First-principles data

## ZnCdSr<sub>2</sub>O<sub>2</sub>Se<sub>2</sub> (P3m1), constrained to the Sr<sub>2</sub>CdZnO<sub>2</sub>S<sub>2</sub> lattice
MACE-MPA-0 (machine-learned potential) results
elastic stiffness coefficient c<sub>44</sub>: 30.27 GPa
Poisson's ratio ν<sub>H</sub> in the Hill approximation: 0.347
v<sub>L</sub> (polycrystal): 4.567 km s⁻¹
transverse sound velocity v<sub>t</sub> of the polycrystalline aggregate: 2.211 km s⁻¹
θ<sub>D</sub>^el: 269.1 K

## Co<sub>4</sub>FeMn<sub>5</sub> (P4/mmm)
MEAM (force field) results
elastic stiffness coefficient c<sub>44</sub>: 92.94 GPa
Poisson's ratio ν<sub>H</sub> in the Hill approximation: 0.398
v<sub>L</sub> (polycrystal): 5.216 km s⁻¹
transverse sound velocity v<sub>t</sub> of the polycrystalline aggregate: 2.144 km s⁻¹
θ<sub>D</sub>^el: 320.0 K

## Pd<sub>3</sub>Co<sub>5</sub> (R3m)
EAM (force field) results
elastic stiffness coefficient c<sub>44</sub>: 55.56 GPa
Poisson's ratio ν<sub>H</sub> in the Hill approximation: 0.350
v<sub>L</sub> (polycrystal): 5.136 km s⁻¹
transverse sound velocity v<sub>t</sub> of the polycrystalline aggregate: 2.469 km s⁻¹
θ<sub>D</sub>^el: 353.8 K

## In<sub>4</sub>B<sub>2</sub>As<sub>5</sub>Sb (P3m1)
DFT (PBEsol) results
elastic stiffness coefficient c<sub>44</sub>: 20.42 GPa
Poisson's ratio ν<sub>H</sub> in the Hill approximation: 0.344
empirically estimated Vickers hardness: 3.202 GPa
v<sub>L</sub> (polycrystal): 3.984 km s⁻¹
transverse sound velocity v<sub>t</sub> of the polycrystalline aggregate: 1.944 km s⁻¹
θ<sub>D</sub>^el: 225.1 K

## Li<sub>2</sub>ZnSiTe<sub>4</sub> (I-42m)
PET-OMat-S (machine-learned potential) results
elastic stiffness coefficient c<sub>44</sub>: 15.51 GPa
Poisson's ratio ν<sub>H</sub> in the Hill approximation: 0.287
v<sub>L</sub> (polycrystal): 3.381 km s⁻¹
transverse sound velocity v<sub>t</sub> of the polycrystalline aggregate: 1.848 km s⁻¹
θ<sub>D</sub>^el: 198.7 K

## Al<sub>4</sub>GaSb<sub>5</sub> (I-4m2)
MACE-MPA-0 (machine-learned potential) results
elastic stiffness coefficient c<sub>44</sub>: 33.38 GPa
Poisson's ratio ν<sub>H</sub> in the Hill approximation: 0.293
empirically estimated Vickers hardness: 3.828 GPa
v<sub>L</sub> (polycrystal): 4.452 km s⁻¹
transverse sound velocity v<sub>t</sub> of the polycrystalline aggregate: 2.408 km s⁻¹
θ<sub>D</sub>^el: 257.9 K

## AlMg<sub>3</sub>ScO<sub>6</sub> (R3m)
rigid-ion Morse (force field) results
elastic stiffness coefficient c<sub>44</sub>: 43.99 GPa
Poisson's ratio ν<sub>H</sub> in the Hill approximation: 0.356
v<sub>L</sub> (polycrystal): 8.372 km s⁻¹
transverse sound velocity v<sub>t</sub> of the polycrystalline aggregate: 3.961 km s⁻¹
θ<sub>D</sub>^el: 592.7 K

## AuFe<sub>2</sub>MoN (P4/mmm)
PET-OMat-S (machine-learned potential) results
elastic stiffness coefficient c<sub>44</sub>: 56.48 GPa
Poisson's ratio ν<sub>H</sub> in the Hill approximation: 0.328
v<sub>L</sub> (polycrystal): 4.972 km s⁻¹
transverse sound velocity v<sub>t</sub> of the polycrystalline aggregate: 2.517 km s⁻¹
θ<sub>D</sub>^el: 360.0 K

## Li3TaSSe3 (R3m)
SevenNet-0 (machine-learned potential) results
elastic stiffness coefficient c<sub>44</sub>: 10.54 GPa
Poisson's ratio ν<sub>H</sub> in the Hill approximation: 0.253
v<sub>L</sub> (polycrystal): 2.644 km s⁻¹
transverse sound velocity v<sub>t</sub> of the polycrystalline aggregate: 1.521 km s⁻¹
θ<sub>D</sub>^el: 162.5 K

## ZrBi<sub>2</sub>CaO<sub>6</sub> (R3)
SevenNet-0 (machine-learned potential) results
elastic stiffness coefficient c<sub>44</sub>: 26.80 GPa
Poisson's ratio ν<sub>H</sub> in the Hill approximation: 0.332
v<sub>L</sub> (polycrystal): 3.885 km s⁻¹
transverse sound velocity v<sub>t</sub> of the polycrystalline aggregate: 1.948 km s⁻¹
θ<sub>D</sub>^el: 260.9 K

## Co<sub>3</sub>Ti<sub>5</sub> (P4/mmm)
PET-OMat-S (machine-learned potential) results
elastic stiffness coefficient c<sub>44</sub>: 62.71 GPa
Poisson's ratio ν<sub>H</sub> in the Hill approximation: 0.323
v<sub>L</sub> (polycrystal): 5.995 km s⁻¹
transverse sound velocity v<sub>t</sub> of the polycrystalline aggregate: 3.066 km s⁻¹
θ<sub>D</sub>^el: 424.1 K

## Sr3Ta2ZrO9 (P-3m1)
MACE-MPA-0 (machine-learned potential) results
elastic stiffness coefficient c<sub>44</sub>: 89.74 GPa
Poisson's ratio ν<sub>H</sub> in the Hill approximation: 0.318
v<sub>L</sub> (polycrystal): 6.100 km s⁻¹
transverse sound velocity v<sub>t</sub> of the polycrystalline aggregate: 3.149 km s⁻¹
θ<sub>D</sub>^el: 437.7 K

## SrNiSn2Ge (I4mm)
PET-OMat-S (machine-learned potential) results
elastic stiffness coefficient c<sub>44</sub>: 26.27 GPa
Poisson's ratio ν<sub>H</sub> in the Hill approximation: 0.310
v<sub>L</sub> (polycrystal): 3.829 km s⁻¹
transverse sound velocity v<sub>t</sub> of the polycrystalline aggregate: 2.009 km s⁻¹
θ<sub>D</sub>^el: 234.6 K

## Ni<sub>7</sub>Ta (I4/mmm)
PET-OMat-S (machine-learned potential) results
elastic stiffness coefficient c<sub>44</sub>: 121.5 GPa
Poisson's ratio ν<sub>H</sub> in the Hill approximation: 0.318
v<sub>L</sub> (polycrystal): 5.472 km s⁻¹
transverse sound velocity v<sub>t</sub> of the polycrystalline aggregate: 2.827 km s⁻¹
θ<sub>D</sub>^el: 416.9 K

## KBrF<sub>2</sub> (R-3m)
DFT (PBEsol) results
elastic stiffness coefficient c<sub>44</sub>: -1.83 GPa

## BiSbSe<sub>2</sub>Te (R-3m)
PET-OMat-S+D3(BJ) (machine-learned potential) results
elastic stiffness coefficient c<sub>44</sub>: 27.87 GPa
Poisson's ratio ν<sub>H</sub> in the Hill approximation: 0.279

## ZnMnAgAsTe<sub>4</sub> (I-4)
PET-OMat-S (machine-learned potential) results
elastic stiffness coefficient c<sub>44</sub>: 3.54 GPa
Poisson's ratio ν<sub>H</sub> in the Hill approximation: 0.418
v<sub>L</sub> (polycrystal): 3.009 km s⁻¹
transverse sound velocity v<sub>t</sub> of the polycrystalline aggregate: 1.129 km s⁻¹
θ<sub>D</sub>^el: 119.8 K

## Al<sub>2</sub>CoNi<sub>2</sub>MnTi<sub>2</sub> (P-4m2)
PET-OMat-S (machine-learned potential) results
elastic stiffness coefficient c<sub>44</sub>: 100.3 GPa
Poisson's ratio ν<sub>H</sub> in the Hill approximation: 0.299
v<sub>L</sub> (polycrystal): 6.652 km s⁻¹
transverse sound velocity v<sub>t</sub> of the polycrystalline aggregate: 3.564 km s⁻¹
θ<sub>D</sub>^el: 509.7 K

## W<sub>2</sub>Zr<sub>3</sub> (I4/mmm)
HSE06 hybrid DFT results
elastic stiffness coefficient c<sub>44</sub>: 25.06 GPa
Poisson's ratio ν<sub>H</sub> in the Hill approximation: 0.368
v<sub>L</sub> (polycrystal): 3.789 km s⁻¹
transverse sound velocity v<sub>t</sub> of the polycrystalline aggregate: 1.729 km s⁻¹
θ<sub>D</sub>^el: 214.0 K

## SnCs<sub>2</sub>H<sub>5</sub>F (I4mm)
SevenNet-0 (machine-learned potential) results
elastic stiffness coefficient c<sub>44</sub>: 7.63 GPa
Poisson's ratio ν<sub>H</sub> in the Hill approximation: 0.263
v<sub>L</sub> (polycrystal): 2.463 km s⁻¹
transverse sound velocity v<sub>t</sub> of the polycrystalline aggregate: 1.396 km s⁻¹
θ<sub>D</sub>^el: 170.2 K

## Sn<sub>8</sub>Si<sub>7</sub>C (R3m)
MACE-MPA-0 (machine-learned potential) results
elastic stiffness coefficient c<sub>44</sub>: 20.73 GPa
Poisson's ratio ν<sub>H</sub> in the Hill approximation: 0.342
empirically estimated Vickers hardness: 3.584 GPa
v<sub>L</sub> (polycrystal): 4.620 km s⁻¹
transverse sound velocity v<sub>t</sub> of the polycrystalline aggregate: 2.263 km s⁻¹
θ<sub>D</sub>^el: 255.7 K

## copper niobium sulfide (I-42m), constrained to the Cu<sub>3</sub>NbSe<sub>4</sub> lattice
PET-OMAD-S (machine-learned potential) results
elastic stiffness coefficient c<sub>44</sub>: 27.91 GPa
Poisson's ratio ν<sub>H</sub> in the Hill approximation: 0.234
v<sub>L</sub> (polycrystal): 4.125 km s⁻¹
transverse sound velocity v<sub>t</sub> of the polycrystalline aggregate: 2.430 km s⁻¹
θ<sub>D</sub>^el: 290.0 K

## RbInBiH (P3m1), on the lattice of RbGaBiH
MACE-MPA-0 (machine-learned potential) results
elastic stiffness coefficient c<sub>44</sub>: 18.99 GPa
Poisson's ratio ν<sub>H</sub> in the Hill approximation: 0.351
v<sub>L</sub> (polycrystal): 2.890 km s⁻¹
transverse sound velocity v<sub>t</sub> of the polycrystalline aggregate: 1.386 km s⁻¹
θ<sub>D</sub>^el: 152.2 K

## Zn<sub>5</sub>CdS<sub>4</sub>Te<sub>2</sub> (R3)
PET-OMat-S (machine-learned potential) results
elastic stiffness coefficient c<sub>44</sub>: 19.27 GPa
Poisson's ratio ν<sub>H</sub> in the Hill approximation: 0.312
v<sub>L</sub> (polycrystal): 4.303 km s⁻¹
transverse sound velocity v<sub>t</sub> of the polycrystalline aggregate: 2.251 km s⁻¹
θ<sub>D</sub>^el: 259.5 K

## Al<sub>4</sub>PdSc<sub>5</sub> (P4/mmm)
PET-OMat-S (machine-learned potential) results
elastic stiffness coefficient c<sub>44</sub>: 73.00 GPa
Poisson's ratio ν<sub>H</sub> in the Hill approximation: 0.299

## TiZrCN (P4mm)
PET-OMat-S (machine-learned potential) results
elastic stiffness coefficient c<sub>44</sub>: 147.2 GPa
Poisson's ratio ν<sub>H</sub> in the Hill approximation: 0.221
v<sub>L</sub> (polycrystal): 8.605 km s⁻¹
transverse sound velocity v<sub>t</sub> of the polycrystalline aggregate: 5.153 km s⁻¹
θ<sub>D</sub>^el: 754.7 K
measured: TiZrCN (alloy, Fm-3m): Poisson's ratio = 0.21 (sound velocity)

## Ni<sub>2</sub>AuIO<sub>6</sub> (R3)
PET-OMat-S (machine-learned potential) results
elastic stiffness coefficient c<sub>44</sub>: 17.96 GPa
Poisson's ratio ν<sub>H</sub> in the Hill approximation: 0.374
v<sub>L</sub> (polycrystal): 4.597 km s⁻¹
transverse sound velocity v<sub>t</sub> of the polycrystalline aggregate: 2.063 km s⁻¹
θ<sub>D</sub>^el: 301.9 K

## AlSc<sub>4</sub>YN<sub>6</sub> (P3m1)
DFT (PBEsol) results
elastic stiffness coefficient c<sub>44</sub>: 141.8 GPa
Poisson's ratio ν<sub>H</sub> in the Hill approximation: 0.218
v<sub>L</sub> (polycrystal): 9.230 km s⁻¹
transverse sound velocity v<sub>t</sub> of the polycrystalline aggregate: 5.543 km s⁻¹
θ<sub>D</sub>^el: 816.3 K

## CoPtPd2 (I-4m2)
EAM (force field) results
elastic stiffness coefficient c<sub>44</sub>: 99.20 GPa
Poisson's ratio ν<sub>H</sub> in the Hill approximation: 0.373
v<sub>L</sub> (polycrystal): 4.938 km s⁻¹
transverse sound velocity v<sub>t</sub> of the polycrystalline aggregate: 2.223 km s⁻¹
θ<sub>D</sub>^el: 310.9 K

## CrO2 (R3m)
r²SCAN+D3(BJ) results
elastic stiffness coefficient c<sub>44</sub>: 11.74 GPa
Poisson's ratio ν<sub>H</sub> in the Hill approximation: 0.266

## SnGeO<sub>4</sub> (I-4)
MACE-MPA-0 (machine-learned potential) results
elastic stiffness coefficient c<sub>44</sub>: 17.15 GPa
Poisson's ratio ν<sub>H</sub> in the Hill approximation: 0.249
v<sub>L</sub> (polycrystal): 3.595 km s⁻¹
transverse sound velocity v<sub>t</sub> of the polycrystalline aggregate: 2.078 km s⁻¹
θ<sub>D</sub>^el: 253.4 K

## Sc<sub>4</sub>Ca<sub>2</sub>SrO<sub>9</sub> (R32)
MACE-MPA-0+D3(BJ) (machine-learned potential) results
elastic stiffness coefficient c<sub>44</sub>: 37.83 GPa
Poisson's ratio ν<sub>H</sub> in the Hill approximation: 0.302
v<sub>L</sub> (polycrystal): 7.382 km s⁻¹
transverse sound velocity v<sub>t</sub> of the polycrystalline aggregate: 3.930 km s⁻¹
θ<sub>D</sub>^el: 552.7 K